First-principles data

[MEAM (force field)] V4Co5 (I4/mmm) (remark: without LO-TO splitting): highest zone-center phonon frequency = 240 cm-1
[r2SCAN+rVV10] Sr2CuCrO3S (P4/nmm), (100) surface, 3.9 Å film: theoretical band gap = 0.37 eV
[HISS] PbZrO3 (Imma), neutral O(i), 30-atom cell: theoretical gap between filled and empty levels = 1.960 eV, net spin moment of the cell = 2 μB, largest spin moment on one atom = 1.310 μB
[DFT (r2SCAN)] ScZnSn (Pnma), (010) surface, 8.6 Å film: mean distance to the nearest neighbour = 2.787 Å, distance between the film's outermost nuclei = 7.124 Å, shortest distance between two atoms = 2.613 Å
[DFT (PBEsol)] GdAu2Si2(100) surface (I4/mmm), 4.2 Å film: mean distance to the nearest neighbour = 2.582 Å, distance between the film's outermost nuclei = 2.280 Å, shortest distance between two atoms = 2.478 Å
[DFT (PBEsol)] ScTiTaO6 (P42nm): volume = 11.3 Å³/atom
[DFT (r2SCAN)] TlFeBr4(001) surface (Pnna), 15.2 Å film (remark: not the ground state): electron affinity = 5.51 eV
[DFT (r2SCAN)] InAl2BAs4 (R3m), (11-20) surface, 3.9 Å film: surface energy = 0.41 J/m2
[DFT (PBEsol)] Ca3Lu4O9 (R3), neutral Lu vacancy (site 4 of 4), 32-atom cell: net spin moment of the cell = 3 μB, largest spin moment on one atom = 0.349 μB
[hybrid DFT (HSE06)] Rh3Zn2Al (Cmmm): theoretical band gap = 0.00 eV
[DFT (r2SCAN)] Sr2Fe3O3S2 (Pbam): density of states within about 0.4 eV of the Fermi level = 0.258 states/eV per atom, spin polarisation near the Fermi level = -87.04 %, largest spin moment on one atom = 3.497 μB; vs experiment: ordered moment 3.6 μB (for Fe, 2 K, neutron powder diffraction)
[hybrid DFT (HSE06)] Y4PtIn3 (P4/mmm), (110) surface, 7.5 Å film: density of states within about 0.2 eV of the Fermi level = 0.625 states/eV per atom
[DFT (r2SCAN)] HgCr2Se4 (I41/amd), Ag substituting for Hg, 1 in 4: density of states within about 0.4 eV of the Fermi level = 0.226 states/eV per atom, spin polarisation near the Fermi level = 52.49 %, net spin moment of the cell = 23.16 μB, largest spin moment on one atom = 3.069 μB
[DFT (PBEsol)] RbTlLaInO4 (P2/m): volume = 17.2 Å³/atom
[DFT (r2SCAN)] TiRu2Al (P4/mmm): density of states within about 0.2 eV of the Fermi level = 0.598 states/eV per atom, mean Fermi velocity = 4.034 10⁵ m/s
[optB88-vdW] Pt2Si (P31m), Pb(Si) (site 1 of 2), 1 in 9 (remark: doubtful: it includes the strain energy of another functional's geometry): substitution energy = 2.68 eV